Computed values

MACE-MPA-0 (machine-learned potential) run on Rh3Ni5 (#119) finished: elastic constant C44 = 126.8 GPa, Poisson's ratio (Hill average) = 0.305, longitudinal speed of sound in a polycrystal = 5.850 km/s, transverse speed of sound in a polycrystal = 3.096 km/s, elastic Debye temperature = 446.0 K
HSE06 hybrid DFT run on La4Al3 (#148) finished: volume = 29 Å³ per atom
r2SCAN+D3(BJ) run on CsRb2Au3Sb2 (#166) finished: volume = 33 Å³ per atom
DFT-LDA run on Na4TeO5 (#79) (remark: doubtful: it includes the strain energy of another functional's geometry) finished: formation energy = -1.8 eV per atom
GGA-PBEsol run on Fe5SnAl4 (#123), at the lattice parameters of Fe5GaAl4 finished: magnetic moment = 0.2 μB per atom
vdW-DF-C09 run on NbAu6Zn (#123) finished: density of states within about 0.2 eV of the Fermi level = 0.466 states/eV per atom
MACE-MPA-0 (machine-learned potential) run on CsCl-type NiTi finished: volume = 14 Å³ per atom; vs expt.: NiTi (P21/m): volume 13.73 Å³/atom (diffraction)
HSE06 hybrid DFT run on BeMn3Te4 (#115), [110] axis strained uniaxially by +0.75% finished: largest spin moment on one atom = 4.470 μB
r2SCAN meta-GGA run on MgLuNi2P2 (#164) finished: elastic constant C33 = 118.3 GPa, elastic constant C44 = 33.58 GPa, Poisson's ratio (Hill average) = 0.311, longitudinal speed of sound in a polycrystal = 5.109 km/s, transverse speed of sound in a polycrystal = 2.674 km/s, elastic Debye temperature = 359.1 K
HSE12s run on rhombohedral LaAlO3 (R-3c), +4.5% shear strain between [0001] and [11-20] finished: calculated band gap = 5.0 eV; vs expt.: unstrained LaAlO3 (perovskite, R-3c): band gap 5.6 eV
MVS run on Ruddlesden-Popper Sr2SnO4 (I4/mmm), at 6 GPa finished: hole mass (harmonic mean over directions) = 1.369 m_e
GGA-PBEsol run on Ge5SSe3Te (#160), under 4 GPa finished: lattice constant a = 3.881 Å, lattice constant c = 47.66 Å, density = 6.088 g/cm³, mean distance to the nearest neighbour = 2.679 Å, shortest distance from S to its first shell of neighbours = 2.587 Å, longest distance from S to its first shell of neighbours = 2.738 Å